{"formula": "tetragonal Mg₂SSe", "sg": "P4/mmm", "xc": "SevenNet-l3i5 (machine-learned potential)", "mean atomic volume [Å³ per atom]": 19.4}
{"formula": "Sn3PbSe4", "sg": "Pm-3m", "xc": "PET-MAD-S 1.6 (machine-learned potential)", "mean atomic volume [Å³ per atom]": 28.0}
{"formula": "tetragonal FeRu", "sg": "P4/mmm", "xc": "GGA-PBE", "mean atomic volume [Å³ per atom]": 12.3}
{"formula": "monoclinic GaLiSSe", "sg": "Cm", "xc": "PET-OMAD-S (machine-learned potential)", "mean atomic volume [Å³ per atom]": 21.2}
{"formula": "tetragonal SZO", "sg": "I4/mcm", "xc": "SevenNet-0+D3(BJ) (machine-learned potential)", "mean atomic volume [Å³ per atom]": 14.1, "observed": "SrZrO3 (Pnma): volume 13.79 Å³/atom (diffraction)"}
{"formula": "ScBS3", "sg": "I-4m2", "xc": "MACE-MPA-0 (machine-learned potential)", "mean atomic volume [Å³ per atom]": 17.6}
{"formula": "cubic Al₄AsSb₃", "sg": "P4̄3m", "xc": "PET-OMat-S (machine-learned potential)", "mean atomic volume [Å³ per atom]": 28.5}
{"formula": "orthorhombic AuCs₃Ge₄", "sg": "Pmmn", "xc": "GGA-PBEsol", "mean atomic volume [Å³ per atom]": 35.0, "observed": "volume 35.69 Å³/atom (diffraction)"}
{"formula": "monoclinic Al₄GaN₆Sc", "sg": "Cm", "xc": "PET-OMAD-S (machine-learned potential)", "mean atomic volume [Å³ per atom]": 9.0}
{"formula": "monoclinic Si₆VW₂", "sg": "C2/m", "xc": "GGA-PBEsol", "mean atomic volume [Å³ per atom]": 13.1}
{"formula": "WSSe", "sg": "P-3m1", "xc": "PET-OMAD-S+D3(BJ) (machine-learned potential)", "mean atomic volume [Å³ per atom]": 17.7}
{"formula": "zinc-blende boron phosphide", "sg": "F4̄3m", "xc": "DFT-LDA", "mean atomic volume [Å³ per atom]": 11.3, "observed": "volume 11.77 Å³/atom (diffraction)"}
{"formula": "orthorhombic BiN₃Sc₂", "sg": "Immm", "xc": "SevenNet-l3i5 (machine-learned potential)", "mean atomic volume [Å³ per atom]": 13.2}
{"formula": "4H-tin disulfide", "xc": "PBE+D3(BJ)", "mean atomic volume [Å³ per atom]": 22.6}
{"formula": "chalcopyrite AgGaSe2", "sg": "I-42d", "xc": "GGA-PBE", "mean atomic volume [Å³ per atom]": 25.8, "observed": "volume 24.26 Å³/atom (diffraction)"}
{"formula": "monoclinic AsBiF₂N₂", "sg": "C2/c", "xc": "MACE-MPA-0+D3(BJ) (machine-learned potential)", "mean atomic volume [Å³ per atom]": 16.4}
{"formula": "SiGeO4", "sg": "P21", "xc": "PET-OMat-S (machine-learned potential)", "mean atomic volume [Å³ per atom]": 16.1}
{"formula": "Co2B", "sg": "I4/mcm", "xc": "SevenNet-0 (machine-learned potential)", "mean atomic volume [Å³ per atom]": 8.7, "observed": "volume 8.85 Å³/atom (diffraction)"}
{"formula": "monoclinic Al₅As₂PSb₂", "sg": "Cm", "xc": "GGA-PBEsol", "mean atomic volume [Å³ per atom]": 24.7}
{"formula": "rhombohedral SrTiO₃ (STO)", "sg": "R3m", "xc": "GGA-PBEsol", "mean atomic volume [Å³ per atom]": 11.8, "observed": "SrTiO3 (Pm-3m): volume 11.91 Å³/atom (diffraction)"}
{"formula": "orthorhombic Co₅NiPt₂", "sg": "Immm", "xc": "MACE-MPA-0 (machine-learned potential)", "mean atomic volume [Å³ per atom]": 12.4}
{"formula": "rhombohedral MoN₂W", "sg": "R3", "xc": "r²SCAN", "mean atomic volume [Å³ per atom]": 10.0}
{"formula": "rhombohedral CsPt₂Se₃", "sg": "R3̄m", "xc": "PET-MAD-S 1.6 (machine-learned potential)", "mean atomic volume [Å³ per atom]": 28.7}
{"formula": "Cr2TaNbO8", "sg": "Imm2", "xc": "GGA-PBEsol", "mean atomic volume [Å³ per atom]": 10.7}